DFT results

According to MACE-MPA-0 (machine-learned potential), ordered Cd0.4Hg0.6Te [R3m] (remark: without LO-TO splitting) has a highest zone-center phonon of 143 cm⁻¹.
At the HSE06 level, BaY2O4 (barium yttrium oxide) [Cmcm] (same cell size and shape as BaLa2O4) (remark: without LO-TO splitting) shows a highest zone-center phonon of 486 cm⁻¹.
At the HSE06+D3(BJ) level, SrCdAsI [R-3m] (+2% biaxial strain in the (0001) plane) (remark: without LO-TO splitting) shows a highest zone-center phonon of 187 cm⁻¹.
According to PBEsol, Ga1 Pt2 Sb1 Zr2 [I-42d] (at a pressure of 2 GPa) (remark: without LO-TO splitting) has a highest zone-center phonon of 241 cm⁻¹.
At the r²SCAN level, Ti2AgAl3 [Cmmm] (+1.5% biaxial strain in the (010) plane) (remark: without LO-TO splitting) shows a highest zone-center phonon of 325 cm⁻¹.
According to HSE06, Ir1 Ni1 Pt1 Ta1 [Pmmm] (remark: without LO-TO splitting) has a highest zone-center phonon of 213 cm⁻¹.
According to PBEsol, Be1 Cd2 Te4 Zn1 [R3m] (remark: without LO-TO splitting) has a highest zone-center phonon of 465 cm⁻¹.
As measured, unstrained SiO2 (rutile (stishovite), P42/mnm) has a highest zone-centre phonon of 967 cm⁻¹ (Raman scattering). At the HISS level, SiO2 (silica) [C2] ((010) biaxial strain, ε = -2.4%) (remark: without LO-TO splitting) shows a highest zone-center phonon of 1273 cm⁻¹.
At the r²SCAN level, LuRhF6 [R-3] (remark: without LO-TO splitting) shows a highest zone-center phonon of 615 cm⁻¹.
According to PBEsol, Hg1 S3 Se1 Zn3 [R3m] (remark: without LO-TO splitting) has a highest zone-center phonon of 301 cm⁻¹.
At the HSE06+D3(BJ) level, I4 Mg1 V1 [R-3m] (+3.6% uniaxial strain parallel to [11-20]) (remark: without LO-TO splitting) shows a highest zone-center phonon of 287 cm⁻¹.
At the r2SCAN+D3(BJ) level, KNa2LaI6 [R3] (remark: without LO-TO splitting) shows a highest zone-center phonon of 156 cm⁻¹.